First-principles data

W12Pt2AgAl intermetallic (P2/m) by DFT-PBE → average distance from the W site to its 14 nearest neighbors 2.927 Å
NaAgTaNbO6 (R3) by MACE-MPA-0 (machine-learned potential) → cell volume per atom 13.8 Å³ per atom
RuCrCN (P-6m2), at the lattice parameters of RuMoCN by PW91 (remark: doubtful) → DOS near EF (about ±0.2 eV) 0.728 states/eV per atom
full-Heusler MnRh2Ti by DFT-PBE → DOS near EF (about ±0.2 eV) 0.328 states/eV per atom, spin polarisation of the electronic states near the Fermi level -16.02 %, largest on-site spin moment 3.774 μ_B
Zn2SeTe (P2) by HSE06@PBE → calculated lowest direct bandgap 1.296 eV; vs expt.: ZnSe0.5Te0.5 (alloy, F-43m): band gap 2.3 eV
CaRuO3 (calcium ruthenium oxide) (Cmcm) by DFT-PBEsol → G_VRH 86.29 GPa, Hill-averaged Young's modulus 222.8 GPa, isotropic Poisson ratio (VRH) 0.291, longitudinal sound speed in the polycrystalline material 7.128 km/s, shear sound speed (polycrystalline) 3.869 km/s, Debye temperature ΘD from the average sound velocity 579.7 K; vs expt.: Debye temperature 607 K (polycrystal, calorimetric, low-temperature heat capacity)
SrHfO3 (strontium hafnium oxide) (Cmcm), uniaxial strain ε = +0.5% along [100] by DFT-PBE → cell volume per atom 13.9 Å³ per atom
MgZn4O5 (Cm), -3.6% biaxial strain in the (100) plane, other dimensions held by DFT-PBE → directionally averaged hole effective mass (harmonic mean) 0.590 mₑ, E_strain 31.77 meV/atom, half-trace of the in-plane stress tensor (compression negative) -11.95 GPa
Ge3SiO8 (C2/m), uniaxial strain ε = -2.4% along [001] by HSE06@PBE → calculated lowest direct bandgap 4.402 eV
WSiC2 (P3m1) by WC → DOS near EF (about ±0.2 eV) 0.336 states/eV per atom
Pt2GeSi (Pmc21) by DFT (r2SCAN) → enthalpy of formation -0.57 eV atom⁻¹
Li2FeCrF7 (lithium iron chromium fluoride) (Imm2) by PBE+U → cell volume per atom 12.8 Å³ per atom
ScIn2N3 (scandium indium nitride) (P3m1) by PET-OMAD-S (machine-learned potential) → enthalpy of formation -0.58 eV atom⁻¹
SrIBr (P4/nmm), at 0.5 GPa by PBE+D3(BJ) → calculated band gap 3.10 eV; vs expt.: SrIBr (Pnma) at ambient pressure: optical gap 5.7 eV (78 K)
Sb2OTe2, sheet, -1.5% biaxial strain in its plane by HSE06@PBE → E_vac − E_VBM 4.93 eV
NaNiSi3O8 (P-1) by DFT (r2SCAN) → largest on-site spin moment 2.020 μ_B